| Crystal | Symmetry | Case | Functional | Remark | Result | experimental value |
|---|---|---|---|---|---|---|
| theta-Al2O3 | C2/m | +3.38% shear strain between [100] and [010] | DFT (PBEsol) | doubtful: the differences between the cells may be largely numerical noise or rounding | mean electron effective mass 0.37 m_e | - |
| SrSnS3 | No. 221 | at 12 GPa | DFT-LDA | - | calculated band gap 0.00 eV | - |
| B2PSb | No. 122 | - | PBEsol+D3(BJ) | - | volume 14.0 Å³/atom | - |
| CsBiSSe | No. 160 | biaxially strained by +1.6% in the (0001) plane | HSE06 hybrid DFT | - | lattice constant a 4.326 Å; lattice constant c 24.39 Å; density 5.708 g/cm³; mean distance to the nearest neighbour 3.063 Å; shortest distance from Cs to its first shell of neighbours 3.488 Å; longest distance from Cs to its first shell of neighbours 3.622 Å | - |
| YLuSc2O6 | No. 164 | - | HLE16 | doubtful | hole mass (harmonic mean over directions) 1.046 m_e | - |
| PuCo2Si2 | No. 69 | - | DFT (PBEsol) | - | volume 14.2 Å³/atom | - |
| CuInTe2 | Pmn21 | +1.5% biaxial strain in the (001) plane | DFT (PBEsol) | - | volume 30.0 Å³/atom | unstrained CuInTe2 (I-42d): volume = 29.33 Å³/atom (diffraction) |
| CsHgSbCl6 | P312 | - | HSE06 hybrid DFT | - | calculated band gap 3.40 eV | - |
| In2GaTe2S | No. 99 | - | r²SCAN+D3(BJ) | - | reflectance at 589 nm 30.93 %; refractive index at 589 nm 2.705; extinction coefficient at 589 nm 1.393; refractive index at 193 nm 1.233; extinction coefficient at 193 nm 2.082 | - |
| MoRh | Cmmm | on the lattice of NbRh | LAK | - | density of states within about 0.2 eV of the Fermi level 0.863 states/eV per atom; mean Fermi velocity 3.658 10⁵ m/s | - |
| B19 VPt | - | uniaxially strained by +3.6% along [100], zero transverse strain | DFT-LDA | - | mean Fermi velocity 3.123 10⁵ m/s; energy relative to the unstrained cell 26.08 meV/atom; uniaxial stress, positive in tension 15.91 GPa | - |
| ordered Lu2In0.5Ga0.5N | No. 187 | - | DFT (PBEsol) | - | density of states within about 0.2 eV of the Fermi level 0.479 states/eV per atom; shear modulus (Hill average) 66.50 GPa; Young's modulus (Hill average) 164.6 GPa; elastic constant C11 192.8 GPa; elastic constant C12 60.31 GPa; elastic constant C13 59.04 GPa | - |